NbFeS₂Se₂ [#187] by rVV10 => atomic volume 19.7 Å^3/atom
2H-CuScO₂ by DFT (PBE) (remark: without LO-TO splitting) => highest Γ-point phonon frequency 716 1/cm
In2S3 [R-3m] by HSEsol => theoretical minimum direct band gap 1.674 eV; vs expt.: In2S3 (β, tetragonal, spinel type, I41/amd): smallest direct gap = 2.03 eV
NiFe₅ [#65], ε_biax = -1.5% in the (001) plane by DFT (PBE) => a 3.982 Å, lattice constant b 8.516 Å, c 4.093 Å, volumetric mass density 8.085 g/cm^3, mean nearest-neighbour (NN) spacing 2.443 Å, minimum distance from Ni to its nearest neighbors 2.446 Å
Bi₂Sn₄Cu₅Au [#8], ε_biax = -2.25% in the (001) plane by DFT (PBEsol) => atomic volume 19.4 Å^3/atom
MoW₂O₉ [#65], ε_biax = -1.5% in the (001) plane by r2SCAN meta-GGA (remark: doubtful) => hole effective mass (harmonic mean over directions) 1.813 m₀
GeBiSbSe₄ [#119] by DFT (PBEsol) => atomic volume 26.3 Å^3/atom
PtP2SnSe6 [C2] by HSE06@PBE => theoretical band gap 1.08 eV
MoHf₂CN₂ [#156] by revPBE => D(E) averaged from about 0.2 eV below to about 0.2 eV above E_F 0.352 states/eV per atom
InYN₂ [#166], keeping the ScInN₂ lattice by DFT (PBE) => theoretical band gap 2.09 eV
ordered SrHf₀.₅Zr₀.₅O₃ [#87], ε_biax = -0.8% in the (001) plane by HSE06 hybrid DFT => theoretical band gap 5.55 eV
CuCl₂ [#166] by PBE+D3(BJ) => D(E) averaged from about 0.2 eV below to about 0.2 eV above E_F 1.115 states/eV per atom, average Fermi velocity 1.471 10⁵ m/s, near-E_F spin polarization -95.78 %, largest on-site spin moment 0.526 μ_B; vs expt.: CuCl2 (monoclinic layered, C2/m): ordered moment = 0.5 μB (for Cu, 2 K, neutron powder diffraction)
SnGe₂C₃ [#44] by PET-MAD-S 1.6 (machine-learned potential) => atomic volume 13.2 Å^3/atom
ordered GaP₀.₅As₀.₅ [#156] by DFT (PBEsol) => Debye temperature from elastic constants 375.0 K
MoS₂, 2D form, biaxially strained in plane by +1% by rev-vdW-DF2 => E_vac − E_CBM 4.41 eV
NiMoSi [#216] by DFT-LDA => D(E) averaged from about 0.2 eV below to about 0.2 eV above E_F 1.395 states/eV per atom, average Fermi velocity 2.019 10⁵ m/s, near-E_F spin polarization 9.50 %, largest on-site spin moment 0.658 μ_B
NaBS₂ [#14], (001) plane strained biaxially by +2.25%, remaining dimensions unchanged by DFT (PBEsol) => hole effective mass (harmonic mean over directions) 0.764 m₀, total energy per atom referenced to zero strain 3.428 meV/atom, average of the two in-plane principal stresses (tension taken as positive) 1.190 GPa
MnBr₂ [#2], keeping the CrBr₂ lattice by rev-vdW-DF2 => mean nearest-neighbour (NN) spacing 2.619 Å, average distance from the Mn site to its 4 nearest neighbors 2.624 Å
Ni₂Ge [#194], +1% strain applied along the [0001] axis by DFT (PBEsol) => a 3.968 Å, c 5.067 Å, volumetric mass density 9.136 g/cm^3, mean nearest-neighbour (NN) spacing 2.372 Å, minimum distance from Ni to its nearest neighbors 2.291 Å, longest Ni bond length in the first coordination shell 2.618 Å; vs expt.: unstrained Ni2Ge (NiAs type, P63/mmc): a = 3.95, c = 5.04 Å (composition may deviate from nominal)
Al₂Ga₄P₃Sb₃ [#25] by DFT-LDA (remark: doubtful: the gap is so narrow that the bands may be inverted) => electron effective mass 0.15 m₀
Hg₃SSe₂ [#119] by r2SCAN meta-GGA => frequency of the lowest Γ-point optical mode (negative values denote imaginary frequencies) 11.69 1/cm
AlBN₂ [#35] by rev-vdW-DF2 => ΔH_f -0.91 eV/atom
δ-SnCsI₃ by PET-OMat-S (machine-learned potential) => atomic volume 47.3 Å^3/atom; vs expt.: volume = 43.59 Å³/atom (300 K, diffraction)
TlKI₂ [#164] by r2SCAN meta-GGA => theoretical minimum direct band gap 3.422 eV
WS₂ [#194], ε_biax = +3.6% in the (0001) plane by vdW-DF-cx => frequency of the lowest Γ-point optical mode (negative values denote imaginary frequencies) 24.61 1/cm
MgO₂ [#205], ε_biax = -0.5% in the (110) plane by DFT-LDA => ε_s 6.1
MoCuBa₂Se₆ [#87] by AM05 (remark: doubtful: the average over energy may be far from the value at the Fermi level itself, and can even change the other way) => D(E) averaged from about 0.2 eV below to about 0.2 eV above E_F 0.464 states/eV per atom
Ta₃CN₂ [#12], +1% strain applied along the [100] axis by optB88-vdW => D(E) averaged from about 0.4 eV below to about 0.4 eV above E_F 0.361 states/eV per atom
Sr₂SO [#123] by DFT (PBE) => atomic volume 23.3 Å^3/atom
Pd₃GdB [#221] by MACE-MPA-0 (machine-learned potential) => ΔH_f -0.60 eV/atom
cubic spinel In₂CdO₄, +1.5% strain applied along the [110] axis by WC => atomic volume 14.2 Å^3/atom; vs expt.: unstrained In2CdO4 (Fd-3m): volume = 13.75 Å³/atom (diffraction)
wurtzite MgTe, ε_biax = -1% in the (0001) plane by DFT (PBEsol) => electron effective mass 0.17 m₀